First-principles data

[GLLB-SC] soda niter (NaNO3), external pressure of 1.5 GPa: computed bandgap = 5.60 eV
[GFN1-xTB (tight binding)] ZrTi3O8 in P-4m2, +3% uniaxial strain along [001]: computed lowest direct bandgap = 1.707 eV
[r2SCAN] Pb2HfZrO6 in I4mm (remark: doubtful: it includes the strain energy of another functional's geometry): formation energy per atom = -2.80 eV atom⁻¹
[PBE0@PBE] ZrSiO4 in P321, on the lattice of GeSiO4: computed lowest direct bandgap = 7.089 eV
[B3LYP] ordered In0.25Ga0.75Sb in P-43m, biaxial ε_∥ = -0.75%, (111) plane (remark: doubtful: the run may have ended in a false, metastable or unconverged electronic or spin state): computed bandgap = 0.63 eV [observed: unstrained In0.25Ga0.75Sb (alloy, F-43m): band gap = 0.5 eV (polycrystal, 300 K, electrical and optical)]
[r2SCAN] Heusler LiAg2Sn: density = 7.835 g/cm^3, average distance from each atom to its closest neighbor = 2.864 Å, unit-cell edge length a = 6.615 Å, Ag-site bond length averaged over the 8 nearest neighbours = 2.864 Å [observed: a = 6.592 Å (293 K, diffraction)]
[PW91] CaPbS2 in P4/mmm: average electron effective mass = 0.16 m_0
[PBEsol+D3(BJ)] AgSbPCl in Pm, external pressure of 1.5 GPa: average DOS within approximately ±0.2 eV of the Fermi level = 0.196 states/eV per atom
[PBE] Cu3Ga in Pmmm: average DOS within approximately ±0.2 eV of the Fermi level = 0.295 states/eV per atom, average Fermi velocity = 9.986 10⁵ m/s
[PBE] WSSe, 2D slab, in-plane strain: +1%, biaxial: total energy per atom referenced to zero strain = 3.032 meV per atom, average in-plane stress σ_2D (+ tensile, − compressive) = 1.520 N/m
[PBE] Sn2GeSiO8 in Imm2: hole effective mass (harmonic mean over directions) = 1.449 m_0
[r2SCAN] WVO4 in Cmmm: magnetization M = 0.37 μ_B/atom
[PBEsol] low-temperature 2H-BaMnO3, +0.5% uniaxial deformation along [0001]: largest single-site spin moment (m_max) = 2.707 Bohr magnetons, total energy per atom referenced to zero strain = 0.151 meV per atom, uniaxial tensile stress (negative in compression) = 1.063 GPa [observed: BaMnO3 (P63cm): ordered moment = 1.31 μB (for Mn, at 1.7 K, by neutron diffraction, on a powder)]
[PBEsol] 2H delafossite AgAlO2: wavenumber of the lowest-lying optical phonon at the Brillouin zone centre (negative if imaginary) = 48.64 cm-1, average electronic part of the relative permittivity = 5.955, mean long-wavelength refractive index = 2.440, optical anisotropy Δn (n_e − n_o) = -0.174
[r2SCAN+rVV10] TiSi2C3 in Imm2 (remark: doubtful: it includes the strain energy of another functional's geometry): formation energy per atom = 0.20 eV atom⁻¹
[PBEsol] PbZnSe2 in P3m1: mean atomic volume = 28.9 Å³ per atom